Computed values

Au (gold), (111)-cut slab, ca. 9 Å thick, outermost gold exchanged for molybdenum by PBE => average nearest-neighbour interatomic distance 2.724 Å, thickness excluding van der Waals radii 6.504 Å, substituent–host NN distance in the slab 2.765 Å
MoSSe (space group P3m1, no. 156), isolated sheet, layer count 1 by PET-OMat-S+D3(BJ) (machine-learned potential) => cleavage energy 0.53 J m-2
Hf6C5 (space group C2/m, no. 12), Cl-on-C substitution (site 1 of 3), doped with 6.67% chlorine by PBEsol => unit cell dimension a 5.668 Å, unit cell dimension b 9.854 Å, lattice parameter c 5.669 Å, average distance from the dopant site to its 6 nearest neighbors 2.474 Å, relative change in volume per atom 1.771 %
Cd2PCl (space group P3m1), (11-20) surface, 8.6 Å film by HSE06 => calculated direct band gap 1.702 eV
rutile magnesium fluoride by PET-OMat-S (machine-learned potential) => cell volume per atom 11.4 Å³/atom [lab value: volume = 10.73 Å³/atom (diffraction)]
CdIn (space group P4/nmm, no. 129) by PBE+D3 (remark: doubtful: it includes the strain energy of another functional's geometry) => ΔE_f 0.00 eV atom⁻¹
Ta2NbCN2 (space group P1, no. 1), Sb-on-Nb substitution, 1/6 substitution by PBE => unit cell dimension a 2.962 Å, unit cell dimension b 5.248 Å, lattice parameter c 5.300 Å, average distance from the dopant site to its 6 nearest neighbors 2.326 Å, relative change in volume per atom 1.774 %
CaAl2Si2-type BaCd2As2 (space group P-3m1), (10-11) surface, 10.6 Å film by r2SCAN => ionization potential (IP) 3.86 eV
(110) Cs2RbI3 surface (space group I4/mmm, no. 139), thickness t = 7.5 Å by PBE+D3 (remark: doubtful: it includes the strain energy of another functional's geometry) => surface energy σ 0.14 J m-2
(100) SnSi2C3 surface (space group Imm2, no. 44), thickness t = 6.5 Å by LDA => ionization potential (IP) 5.26 eV
In3GaSe3S (space group P3m1, no. 156), neutral interstitial Ga, 32-site supercell, all Δμ = 0 relative to the elemental phases by r2SCAN (remark: doubtful: it includes the strain energy of another functional's geometry) => formation energy 1.62 eV
TiNbCu2 (space group P2/m, no. 10) by PBEsol => cell volume per atom 14.0 Å³/atom
Mo3ReS8 (space group Pmm2, no. 25), Bi-on-Mo substitution (site 1 of 3), 1/6 substitution by vdW-DF-cx (remark: doubtful: it includes the strain energy of another functional's geometry) => substitutional energy 5.95 eV
(001) CoNiSi2 surface (space group P2_1, no. 4), thickness t = 8.8 Å by r2SCAN (remark: doubtful: it includes the strain energy of another functional's geometry) => surface energy σ 1.38 J m-2
MnAs (manganese arsenide) (space group Pnma, no. 62), (100)-oriented surface, thickness t = 10.8 Å by PBEsol => surface energy σ 2.06 J m-2
Cr2Cl3Br3 (space group R3, no. 146), isolated sheet, number of layers: 2 by rev-vdW-DF2 (remark: doubtful) => ionization potential (IP) 5.99 eV